Calculated properties

- RaBaPbTeO6 (space group I-4): HSE06 hybrid DFT calculated direct band gap 4.13 eV, crystallographic density Dx 8.02 g/cm^3, energy above the convex hull of competing phases 2 meV per atom
- triclinic TlAgW2O8 (space group P-1): HSE06 hybrid DFT calculated VBM–CBM gap 1.09 eV
- LaFeN2 (space group P3121): r2SCAN meta-GGA E_f -1.01 eV/atom
- triclinic C5H3O2N2Cl (space group P1): r2SCAN+D4 volume per atom 11.3 Å3/atom [experimental value: volume 11.50 Å³/atom (100 K, diffraction)]
- RbFeZnAs2 (space group I-4m2): r2SCANh magnetic moment 0.00 μB/atom
- hexagonal CeAl2 (space group P6/mmm): r2SCAN meta-GGA magnetic moment 0.00 μB/atom
- 10H-SiC (space group P3m1): r2SCAN meta-GGA E_f -0.30 eV/atom [experimental value: SiC (β, F-43m): formation enthalpy -65 kJ/mol, or -0.337 eV/atom (298.15 K)]
- orthorhombic AgCuS (space group Cmcm): DFT (PBE) magnetic moment 0.00 μB/atom
- hexagonal CuBr (space group P6_422): rev-vdW-DF2 E_f -0.19 eV/atom [experimental value: CuBr (zincblende, F-43m): formation enthalpy -105 kJ/mol (298 K)]
- SrCO3 (space group Pnma): DFT (PBE) crystallographic density Dx 3.30 g/cm^3, energy above the convex hull of competing phases 32 meV per atom, cohesive energy (E_coh) 6.03 eV/atom [experimental value: density 3.736 g/cm³]
- rhombohedral Nb2Ni2Be15 (space group R-3m): r2SCAN meta-GGA E_f -0.28 eV/atom
- hexagonal ZrCo3B2 (space group P6/mmm): r2SCAN meta-GGA E_f -0.47 eV/atom
- cubic Hg (space group P4_132): r2SCAN meta-GGA E_f 0.00 eV/atom
- orthorhombic Na2HfO3 (space group Immm): HSE06 hybrid DFT calculated direct band gap 5.35 eV, crystallographic density Dx 6.35 g/cm^3, energy above the convex hull of competing phases 71 meV per atom
- ScIn9 (space group C2/m): r2SCAN meta-GGA modulus of rigidity 18 GPa, E 49 GPa
- K3GdAs2S8 (space group C2/c): r2SCAN+rVV10 E_f -1.08 eV/atom